Calculated properties

[DFT-r2SCAN] CuInTe2 (I-42d, #122), +1% biaxial strain in the (001) plane: calculated smallest direct gap = 0.385 eV [expt.: unstrained CuInTe2 (I-42d): band gap = 1.06 eV]
[BEEF-vdW] BaSrMg2Si2 (P4mm), -1.2% uniaxial strain along [100]: calculated band gap = 0.00 eV
[DFT-r2SCAN] Ta2Ir5RuGe4 (I4/mmm, #139): density = 16.23 g/cm³, mean distance to the nearest neighbour = 2.629 Å, lattice constant a = 4.111 Å, lattice constant c = 20.76 Å, mean distance from the Ge site to its 13 nearest neighbours = 2.753 Å
[DFT-PBEsol] Al4N2AsSb (P3m1, #156), at 15 GPa: calculated band gap = 0.00 eV